Calculated properties

r2SCAN run on monoclinic Cs2TlInO4 (P2/m, monoclinic) finished: average bond length from Cs to its 6 closest atoms = 3.008 Å
PBEsol run on trigonal Cd3ZnS3Se (P3m1, trigonal) finished: lowest ω_opt(Γ) (< 0 if imaginary) = 29.50 cm-1
mTASK run on AuAlS2 (Pccm) finished: effective mass of electrons = 0.36 m₀
r2SCAN run on orthorhombic iron platinum (Fddd, orthorhombic) finished: atomic volume = 14.0 Å³ per atom; vs measured: FePt (P4/mmm): volume 13.70 Å³/atom (diffraction)
PET-MAD-S 1.6 (machine-learned potential) run on hexagonal CaAuAl (P-62m, hexagonal) finished: C44 = 43.73 GPa, Poisson's ratio ν_H in the Hill approximation = 0.285, speed of sound (longitudinal, polycrystalline) = 3.952 km s⁻¹, speed of sound (shear waves, polycrystal) = 2.166 km s⁻¹, elastic Debye temperature θ_D = 258.6 K
HSE06 run on tetragonal HfTiNbGe (P4mm, tetragonal), constrained to the HfTiNbSn lattice (remark: without LO-TO splitting) finished: highest Γ-point phonon frequency = 233 cm-1
vdW-DF run on tetragonal LaAuO (P4/nmm, tetragonal) finished: C33 = 89.66 GPa, C44 = 10.31 GPa, Poisson's ratio ν_H in the Hill approximation = 0.350, speed of sound (longitudinal, polycrystalline) = 3.172 km s⁻¹, speed of sound (shear waves, polycrystal) = 1.525 km s⁻¹, elastic Debye temperature θ_D = 182.2 K
r2SCAN run on trigonal CaIr2O6 (P-31m, trigonal) finished: atomic volume = 13.0 Å³ per atom
r²SCAN+D3(BJ) run on CsGeSbBr6 (P312) finished: effective mass of electrons = 0.70 m₀
N12 run on Ti3TaNb2W3Al3 (Imm2), +2% biaxial strain in the (001) plane finished: E_strain = 8.453 meV/atom, average in-plane stress (σ_xx + σ_yy)/2 (tensile > 0) = 4.801 GPa
PBEsol run on tetragonal SrCu2O2 (I41/amd, tetragonal) finished: largest normal-mode wavenumber at the simulation cell's Brillouin-zone center = 611.8 cm-1
TM run on tetragonal TiNiPd2 (P4/mmm, tetragonal), at p = 9 GPa finished: density of states N(E) averaged over approximately E_F ± 0.2 eV = 0.434 states/eV per atom, avg. Fermi velocity v_F = 2.296 10⁵ m/s
r²SCAN+SOC run on tetragonal CaMg2Pt3 (P4/mmm, tetragonal), constrained to the CaMg2Au3 lattice finished: density of states N(E) averaged over approximately E_F ± 0.2 eV = 0.388 states/eV per atom
HSE06 run on monoclinic Li2CoSnO4 (P2/m, monoclinic) finished: largest normal-mode wavenumber at the simulation cell's Brillouin-zone center = 602.4 cm-1, largest on-site spin moment = 2.685 Bohr magnetons
PET-OMAD-S (machine-learned potential) run on monoclinic Ag3In3TeSe5 (Cm, monoclinic) finished: enthalpy of formation = -0.30 eV atom⁻¹
PBEsol+SOC run on cubic Ta2MoCr (Fm-3m, cubic) finished: density of states N(E) averaged over approximately E_F ± 0.2 eV = 0.841 states/eV per atom
vdW-DF3-opt1 run on rhombohedral CaC6 finished: enthalpy of formation = -0.11 eV atom⁻¹
BLYP run on tetragonal RhCu5 (P4/mmm, tetragonal), constrained to the AuCu5 lattice finished: density of states N(E) averaged over approximately E_F ± 0.2 eV = 0.696 states/eV per atom
HSE06 run on Rb2VF4 (I4/mmm), +0.5% biaxial strain in the (001) plane finished: largest normal-mode wavenumber at the simulation cell's Brillouin-zone center = 480.6 cm-1, largest on-site spin moment = 2.442 Bohr magnetons, E_strain = 0.289 meV/atom, average in-plane stress (σ_xx + σ_yy)/2 (tensile > 0) = 0.528 GPa
r2SCAN run on monoclinic Cd4SeS2Te (Pm, monoclinic) finished: harmonic mean of the directional hole effective masses = 0.330 m₀, largest normal-mode wavenumber at the simulation cell's Brillouin-zone center = 268.5 cm-1, energy relative to the composition-weighted average of Cd4Se3Te and Cd4S3Te in their Pm forms = -2.799 meV/atom
LDA run on Cu3In (I4/mmm) (remark: doubtful: it includes the strain energy of another functional's geometry) finished: enthalpy of formation = 0.01 eV atom⁻¹
HSE06 run on tetragonal dipotassium selenate (I4/mmm, tetragonal) finished: calculated bandgap = 1.68 eV
r2SCAN run on Ga3AlPAs3 (Pmm2) finished: maximum first-shell bond length around arsenic = 2.447 Å
SevenNet-0 (machine-learned potential) run on tetragonal Ag2CdVTe4 (I-42m, tetragonal), uniaxial strain ∥ [001]: -1.5%, transverse dimensions constant finished: E_strain = 1.091 meV/atom, uniaxial tensile stress (negative in compression) = -0.720 GPa
MACE-MPA-0 (machine-learned potential) run on AuZn5 (P-62m), -1.5% biaxial strain in the (0001) plane (remark: without LO-TO splitting) finished: highest Γ-point phonon frequency = 156 cm-1
PBEsol+SOC run on trigonal Fe2Co3Si (P-3m1, trigonal) finished: density of states N(E) averaged over approximately E_F ± 0.2 eV = 0.923 states/eV per atom, largest on-site spin moment = 2.751 Bohr magnetons, maximum absolute local orbital moment = 0.063 Bohr magnetons
r2SCAN run on monoclinic ScPS2Se2 (C2, monoclinic) (remark: without LO-TO splitting) finished: highest Γ-point phonon frequency = 569 cm-1
PBEsol run on rhombohedral K2RbBiF6 (R3, rhombohedral), +3% equibiaxial strain in (11-20) finished: atomic volume = 21.4 Å³ per atom
LDA (VWN) run on trigonal ZrTi2Se6 (P-3m1, trigonal) finished: density of states N(E) averaged over approximately E_F ± 0.2 eV = 0.292 states/eV per atom
HSE06 run on monoclinic ScCuSSe (C2/m, monoclinic) finished: length of lattice vector a = 14.12 Å, lattice parameter b = 3.788 Å, c-axis length = 6.614 Å, ρ_calc = 4.579 g/cm3, nearest-neighbor distance averaged over all atoms = 2.410 Å, interaxial angle β in the conventional cell = 115.9 °
PBEsol run on CoPtAl2 (P21) finished: B_0 = 180 GPa
LDA run on HfVSe4 (P2/m) finished: atomic volume = 20.4 Å³ per atom